First-principles data

Ga$_{3}$AlAs$_{2}$Sb$_{2}$ (space group Pmm2) was studied in AM05 (remark: doubtful: it includes the strain energy of another functional's geometry), where its E$_{f}$ equals -0.20 eV per atom.

Within PBE, Mg$_{2}$Cu$_{5}$ (space group I4/mmm) (+3% biaxial strain in the (001) plane) is found to have a volume per atom of 14.3 Å^3/atom.

In$_{6}$P$_{5}$As (space group C222) (-0.8% biaxial strain in the (001) plane) was studied in r²SCAN (remark: without LO-TO splitting), where its highest Γ-point phonon frequency equals 335 cm-1.

Within PBEsol, PbTiO$_{3}$ (space group I4/mcm) is found to have a volume per atom of 12.1 Å^3/atom. Experimentally, PbTiO3 (P4mm) has a volume of 12.67 Å³/atom (158 K, diffraction).

Cd₂SeSO₆ (space group Pm, no. 6) was studied in r²SCAN (remark: doubtful: it includes the strain energy of another functional's geometry), where its E$_{f}$ equals -1.20 eV per atom.

Within MACE-MPA-0 (machine-learned potential), ordered AlAs$_{0.5}$Sb$_{0.5}$ (space group P3m1) is found to have a second-order elastic constant C$_{44}$ of 25.85 GPa.

Within PBE+D4, a sheet of LiBr (+3.2% biaxial strain in its plane) is found to have a lowest ω$_{opt}$(Γ) (< 0 if imaginary) of 64.39 cm-1.

CaMg$_{2}$Sb$_{2}$ (space group P$\bar{3}$m1) (-1.2% biaxial strain in the (10-10) plane) was studied in LDA, where its E$_{strain}$ equals 2.218 meV/atom and its average in-plane normal stress (+ tensile, − compressive) equals -1.124 GPa.

Bi$_{2}$RuFeO$_{6}$ (space group C2/m) was studied in PBEsol, where its volume per atom equals 12.2 Å^3/atom.

Within PBEsol, SnO2 (space group C2/c) is found to have an average Sn-site bond length (4 nearest neighbors) of 1.997 angstrom.

Within r²SCAN, CeB3C3 (space group R3m) (+3% biaxial strain in the (0001) plane) (remark: doubtful) is found to have a near-Fermi-level density of states (DOS, window half-width ≈ 0.2 eV) of 0.281 states/eV per atom and a spin polarization near the Fermi level of 33.76 %.

CaCoCO$_{2}$ (space group P4/mmm) was studied in CHGNet 0.3.0 (machine-learned potential) (remark: without LO-TO splitting), where its highest Γ-point phonon frequency equals 282 cm-1.

Sn3Ti3P8 (space group P-6) (at 1 GPa) was studied in PBEsol, where its near-Fermi-level density of states (DOS, window half-width ≈ 0.4 eV) equals 0.339 states/eV per atom.

A free-standing 2D crystal of HgGeSe$_{2}$ was studied in LDA (remark: doubtful: it includes the strain energy of another functional's geometry), where its E$_{f}$ equals 0.03 eV per atom.

WSSe (space group P$\bar{6}$m2) (at 1 GPa) was studied in GFN1-xTB (tight binding), where its calculated E$_{g}$ (direct) equals 1.323 eV. Measurements on WSSe (alloy, P63/mmc) find an optical gap of 1.77 eV (1 layer, micro-photoluminescence peak).

Within PET-OMat-S (machine-learned potential), GaAl2AsSb2 (space group Imm2) (at 3 GPa) is found to have a volume per atom of 26.5 Å^3/atom.

Au$_{2}$AgPd (space group P$\bar{6}$m2) was studied in SevenNet-l3i5 (machine-learned potential), where its lowest ω$_{opt}$(Γ) (< 0 if imaginary) equals 41.45 cm-1.

HgCr$_{4}$O$_{7}$ (space group C2/c) was studied in PBE+U, where its E$_{f}$ equals -1.71 eV per atom.

Ga$_{4}$TeSe$_{2}$S (space group P3m1) (-1.5% biaxial strain in the (0001) plane) was studied in PET-MAD-S 1.6+D3(BJ) (machine-learned potential), where its lowest ω$_{opt}$(Γ) (< 0 if imaginary) equals 19.75 cm-1.

Within LDA, AsPTe$_{3}$ (space group C2/m) is found to have a calculated E$_{g}$ (direct) of 0.243 eV.

wurtzite BP was studied in GW (G0W0 from PBE), where its calculated VBM–CBM gap equals 1.75 eV. Experiment gives BP (adamantine, F-43m) a band gap of 2.0 eV (300 K).

Within r²SCAN, KLaSn$_{2}$O$_{6}$ (space group Amm2) is found to have a m$_{e}$* of 0.22 m0.

delta′-NbN (space group P63/mmc) (started as P63/mmc) was studied in r²SCAN, where its second-order elastic constant C$_{13}$ equals 164.2 GPa, its second-order elastic constant C$_{33}$ equals 665.6 GPa, its second-order elastic constant C$_{44}$ equals 210.9 GPa, its Hill-averaged Poisson ratio equals 0.237, its longitudinal wave speed c$_{L}$ in a polycrystal equals 8.613 km/s and its transverse sound velocity v$_{t}$ of the polycrystalline aggregate equals 5.054 km/s. In experiments on NbN (hexagonal epsilon-NbN, P63/mmc), the Poisson's ratio is 0.272 (ceramic, 300 K, ultrasonic interferometry), the longitudinal speed of sound is 8.77 km/s (ceramic, 300 K, ultrasonic interferometry) and the transverse speed of sound is 4.91 km/s (ceramic, 300 K, ultrasonic interferometry).

GeSi3C4 (space group Pmm2) (-1% biaxial strain in the (001) plane) was studied in GFN1-xTB (tight binding) (remark: doubtful: it relaxed to a cell whose proportions differ from the given one's by over 8%), where its calculated VBM–CBM gap equals 0.00 eV.

Co4NiSi10 (space group C2/m) (-3.6% uniaxial strain along [010]) was studied in PBE, where its lattice parameter a equals 12.67 angstrom, its b lattice parameter equals 3.660 angstrom, its c-axis lattice parameter equals 9.385 angstrom, its crystallographic density D$_{x}$ equals 4.994 g/cm3, its average nearest-neighbor distance ⟨d$_{NN}$⟩ equals 2.303 angstrom and its minimum first-shell distance around Ni equals 2.327 angstrom.

Zr$_{4}$Al$_{2}$CN (space group P$\bar{3}$1m) was studied in PBE, where its near-Fermi-level density of states (DOS, window half-width ≈ 0.4 eV) equals 0.359 states/eV per atom.

Within PBE, FePd$_{6}$Au (space group P4/mmm) (+0.5% biaxial strain in the (110) plane) is found to have a lattice parameter a of 3.951 angstrom, a c-axis lattice parameter of 7.881 angstrom, a crystallographic density D$_{x}$ of 12.03 g/cm3, an average nearest-neighbor distance ⟨d$_{NN}$⟩ of 2.738 angstrom, a minimum first-shell distance around Pd of 2.723 angstrom and a maximum distance from Pd to its first-shell neighbors of 2.859 angstrom.

Within LAK, RuAuAg2 (space group Pmm2) is found to have a near-Fermi-level density of states (DOS, window half-width ≈ 0.2 eV) of 0.612 states/eV per atom and an average v$_{F}$ of 4.142 10⁵ m/s.

Ti$_{8}$C$_{5}$ (space group R$\bar{3}$m) (+1.5% biaxial strain in the (0001) plane, other dimensions held) was studied in r²SCAN, where its near-Fermi-level density of states (DOS, window half-width ≈ 0.4 eV) equals 0.472 states/eV per atom, its E$_{strain}$ equals 8.083 meV/atom and its average in-plane normal stress (+ tensile, − compressive) equals 6.750 GPa.

Within Stillinger-Weber (force field), ordered ZnS$_{0.75}$Se$_{0.25}$ (space group P3m1) (+2% uniaxial strain along [11-20], other dimensions held) is found to have an E$_{strain}$ of 3.076 meV/atom and a uniaxial normal stress (compression negative) of 2.421 GPa.

Within PET-OMAD-S (machine-learned potential), HfTaC2 (space group R-3m) (remark: without LO-TO splitting) is found to have a highest Γ-point phonon frequency of 697 cm-1.

Within PBEsol, GaB$_{5}$As$_{6}$ (space group Pmm2) (-3% uniaxial strain along [001]) is found to have a volume per atom of 14.7 Å^3/atom.